Computed values

| Crystal | Symmetry | System | measured | Theory | Remark | Result |
|---|---|---|---|---|---|---|
| CaZnGa$_{2}$ intermetallic | Cmcm, #63 | - | - | HSE | - | electronic density of states near the Fermi level (within about 0.2 eV) 0.270 states/eV per atom |
| rutile-type ZrO2 | P42/mnm | at 2 GPa | ZrO2 (P21/c) at ambient pressure: volume 11.70 Å³/atom (diffraction) | SCAN | - | volume 12.7 Å3/atom |
| InCu$_{2}$Sn$_{4}$ intermetallic | R$\bar{3}$m, #166 | on the lattice of AgCu2Sn4 | - | r²SCAN | - | electronic density of states near the Fermi level (within about 0.2 eV) 0.331 states/eV per atom |
| C1 Ge7 | Cm, #8 | - | - | vdW-DF3-opt2 | - | volume 20.1 Å3/atom |
| NaHS | I4/m | -1.2% biaxial strain in the (001) plane | - | GGA-PBEsol | - | energy relative to the unstrained structure 0.847 meV/atom; mean in-plane stress σ$_{∥}$ (positive = tensile) -0.709 GPa |
| Ta2Nb2CN | P3m1 | +2% biaxial strain in the (11-20) plane | - | PET-OMat-S (machine-learned potential) | - | energy relative to the unstrained structure 14.70 meV/atom; mean in-plane stress σ$_{∥}$ (positive = tensile) 8.195 GPa |
| Cd5 Mg1 Se4 Te2 | P3m1, #156 | - | - | PET-OMat-S (machine-learned potential) | without LO-TO splitting | highest-frequency Γ mode without LO–TO splitting 246 cm⁻¹ |
| BaBS3 | P1 | - | - | r2SCAN0 | - | theoretical E$_{gap}$ 3.37 eV |
| Sn2SeS3 | R-3m | -1.2% biaxial strain in the (0001) plane | - | r²SCAN | doubtful | relative permittivity ε$_{r}$ (electronic contribution, averaged over directions) 6.899; static refractive index n(0) averaged over directions 2.627 |
| Ba1 Mg2 S2 Se1 | Immm, #71 | +3% uniaxial strain along [001] | - | r²SCAN | - | unit-cell parameter a 4.114 Å; lattice constant b 5.228 Å; lattice parameter c 13.70 Å; theoretical density 3.708 g/cm^3; mean nearest-neighbor separation 2.679 Å; distance from sulfur to the closest atom in its first coordination shell 2.518 Å |
| WC-type WN | - | - | - | r2SCAN+rVV10 | - | theoretical E$_{gap}$ 0.00 eV |
| Ti$_{3}$In intermetallic | Fmmm, #69 | - | - | r2SCAN+D3(BJ)-ATM | - | volume 17.8 Å3/atom |
| Cl1 F6 K1 | R$\bar{3}$, #148 | +0.75% uniaxial strain along [11-20] | - | r²SCAN | without LO-TO splitting | highest-frequency Γ mode without LO–TO splitting 573 cm⁻¹ |
| Ba2 Mg1 O6 Sb1 | Fm$\bar{3}$m, #225 | - | - | GGA-PBEsol | - | volume 13.6 Å3/atom |
| barium molybdenum oxide BaMo$_{2}$O$_{4}$ | I4$_{1}$/amd, #141 | on the lattice of CaMo2O4 | - | GGA-PBEsol | - | theoretical E$_{gap}$ 0.00 eV |
| Ba1 Ga2 N4 Si1 | I$\bar{4}$2m, #121 | - | - | r²SCAN | - | hole eff. mass (directional harmonic avg.) 0.875 m0 |
| HfSc3Ta4Ga4 | I4mm | - | - | r²SCAN | - | electronic density of states near the Fermi level (within about 0.4 eV) 0.641 states/eV per atom; frequency of the highest optical mode at Γ in the computed cell 231.0 cm⁻¹ |
| Ca2 F2 Se1 | I4/mmm, #139 | - | - | r²SCAN | - | E$_{form}$ -3.42 eV atom⁻¹ |
| VSTe | R-3m | - | - | PBEsol+SOC | doubtful | magnetic moment 0.35 μ_B/atom |
| Ag2 Mg1 Se4 Si1 | I$\bar{4}$2m, #121 | +3% uniaxial strain along [001], other dimensions held | - | GGA-PBEsol | - | energy relative to the unstrained structure 4.689 meV/atom; uniaxial stress σ (positive in tension) 2.007 GPa |
| β-MoB | - | -1.6% biaxial strain in the (001) plane | - | r²SCAN | - | distance from boron to the furthest atom in its first coordination sphere 1.857 Å; strain perpendicular to the (001) plane 1.175 % |
| SrCuO2 | Cmcm | at 2.5 GPa | - | PET-MAD-S 1.6 (machine-learned potential) | - | volume 13.9 Å3/atom |
| Al1 Bi1 In1 Sb1 | Pmm2, #25 | -1.6% biaxial strain in the (010) plane | - | HSE | - | volume 32.8 Å3/atom |
| Br4 Ca1 Ge1 | C2/m, #12 | - | - | rVV10 | - | lowest zone-centre optic mode frequency (negative when imaginary) 24.06 cm⁻¹ |